First-principles data

PBE predicts that half-Heusler LuPtSb has a calculated density of 11.66 g/cm3, a ⟨dNN⟩ of 2.834 Å, a length of lattice vector a of 6.544 Å and an average nearest-neighbor distance at the 4-coordinate Lu site of 2.834 Å. As measured, it has a = 6.468 Å (powder XRD).
PBE predicts that B2 YCu (pressure: 2 GPa) has a density of states within about 0.2 eV of the Fermi energy of 0.574 states/eV per atom and a mean Fermi velocity ⟨vF⟩ of 5.937 10⁵ m/s.
PET-OMat-S (machine-learned potential) predicts that V₆AlSb (Pm3̄) (-3% equibiaxial strain in (111)) has a mean atomic volume of 14.2 Å³/atom.
optB88-vdW gives Ba2TiSnO6 (Amm2) (+2.4% uniaxial strain along [100], other dimensions held) a calculated energy band gap of 1.40 eV.
SCAN predicts that hcp cadmium (pressure: 2 GPa) has a calculated energy band gap of 0.00 eV. Experimentally, Cd (P63/mmc) at ambient pressure has a band gap of 0 eV (a metal, no gap).
PET-MAD-S 1.6+D3(BJ) (machine-learned potential) gives ordered WS₀.₅Se₁.₅ (P6̄m2) (uniaxial strain ∥ [112̄0]: -2%) a mean atomic volume of 19.8 Å³/atom.
vdW-DF2 gives a two-dimensional (2D) nanosheet of tin dioxide (SnO₂) (uniaxially strained in-plane by +1%, normal to a shortest lattice vector) (remark: doubtful) a mh* (harmonic average over directions) of 4.195 m_0.
r2SCAN gives a two-dimensional (2D) nanosheet of ordered VSe₁.₅Te₀.₅ (biaxially strained in plane by -2.4%) a maximum local spin moment of 1.155 Bohr magnetons.
rev-vdW-DF2 gives SnPb₃Se₂Te₂ (Pm) a calculated energy band gap of 0.25 eV.
SevenNet-0 (machine-learned potential) gives Pb3GeS4 (P4/mmm) a B0 of 47 GPa.
PET-OMAD-S (machine-learned potential) predicts that WTiO₄ (Cmmm) (remark: without LO-TO splitting) has a highest phonon wavenumber at q = 0 (without LO–TO splitting) of 694 1/cm.
PBEsol0 gives indium niobate (InNbO₄) (I4̄m2) a calculated minimum direct band gap of 4.505 eV.
PBE gives Sr3Ti2SnO9 (P4/mmm) (-2.4% uniaxial strain along [100]) a calculated energy band gap of 1.85 eV.
PBE gives NaRhGe₃ (I4mm) a density of states within about 0.2 eV of the Fermi energy of 0.436 states/eV per atom.
PET-OMat-S (machine-learned potential) gives B2 PdCu (Pm3̄m) a mean atomic volume of 13.6 Å³/atom. Experiment gives it a volume of 13.34 Å³/atom (diffraction).
PBEsol predicts that a two-dimensional (2D) nanosheet of ZrTiS₂Se₂ (+1% uniaxial strain along the shortest lattice vector) (remark: doubtful) has a density of states within about 0.2 eV of the Fermi energy of 0.117 states/eV per atom.
r2SCAN predicts that ordered ZnSe₀.₅Te₀.₅ (P4̄m2) has an E_f of -0.69 eV atom⁻¹.
PBEsol gives HfNbN₂ (P4/mmm) a density of states within about 0.4 eV of the Fermi energy of 0.393 states/eV per atom.
PBEsol gives HfMn₂ (P6₃/mmc) an E_f of -0.31 eV atom⁻¹. As measured, it has a formation enthalpy of -61 kJ/mol (give or take 0.021, by direct synthesis calorimetry).
rev-vdW-DF2 predicts that V2WMoTe8 (P3m1) (-0.5% biaxial strain in the (0001) plane) has a density of states within about 0.4 eV of the Fermi energy of 0.366 states/eV per atom, a spin polarisation in the vicinity of the Fermi level of -17.92 %, a maximum local spin moment of 0.850 Bohr magnetons, an elastic strain energy of 0.556 meV/atom and a ⟨σ∥⟩ (tension positive) of -0.663 GPa.
PBE predicts that ZrSiC₂ (P3m1) (remark: doubtful: it includes the strain energy of another functional's geometry) has an E_f of -0.06 eV atom⁻¹.
PBEsol gives Sn₂Ge₃SiN₈ (C2/m) (uniaxial strain ∥ [100]: -0.8%) a mean atomic volume of 10.7 Å³/atom.
PBE gives a two-dimensional (2D) nanosheet of MnFeBr₄ a total DOS at the Fermi energy of 0.900 states/eV per atom, a spin polarisation in the vicinity of the Fermi level of -100 % and a maximum local spin moment of 4.525 Bohr magnetons.
PBE0 gives InAlAsSb (R3m) a calculated minimum direct band gap of 1.050 eV.
r2SCAN gives Al₆NP₂As₃ (P3m1) a length of lattice vector a of 3.827 Å, a c-axis length of 18.75 Å, a calculated density of 3.230 g/cm3 and a ⟨dNN⟩ of 2.278 Å.
PBE+D2 gives Se (Pbam) a density of states within about 0.2 eV of the Fermi energy of 0.488 states/eV per atom and an energy per atom referenced to the C2/m structure of 5.46 meV/atom.
r2SCAN+D3(BJ) gives Ca₂P (R3̄m) (-1% equibiaxial strain in (0001)) an out-of-plane strain normal to (0001) of 0.507 %.
r2SCAN+rVV10 gives YbMn₂Sb₂ (P3̄m1) (-1% equibiaxial strain in (0001)) (remark: 4f levels left out) a calculated energy band gap of 0.27 eV. Experiment gives unstrained YbMn2Sb2 (P-3m1) a band gap of 0.4 eV (single crystal, thermal activation of resistance).
r2SCAN predicts that potassium triselenide (K₂Se₃) (Cmc2₁) (-3% equibiaxial strain in (010)) has a lowest zone-centre optic mode frequency (negative when imaginary) of 52.80 1/cm.
SevenNet-0 (machine-learned potential) predicts that ScAl₃O₆ (R3) has a C44 of 104.3 GPa, a Poisson's ratio (Voigt–Reuss–Hill average) of 0.277, a longitudinal sound speed in the polycrystalline material of 9.414 km/s, a polycrystalline transverse sound velocity of 5.232 km/s and a Debye temperature from elastic constants of 820.5 K.
PBEsol gives delafossite CuRhO₂ (R3̄m) (+1.5% equibiaxial strain in (0001)) (remark: doubtful) a low-frequency dielectric constant of 13.1.
PBEsol predicts that ZrNb₃O₈ (Pmmm) has a mean atomic volume of 12.0 Å³/atom.